How well do first-principles methods describe EuAuP (P63/mmc)?

Volume
- lab: 22.17 Å³/atom (diffraction)
- calculated, r²SCAN: 22.03 Å³/atom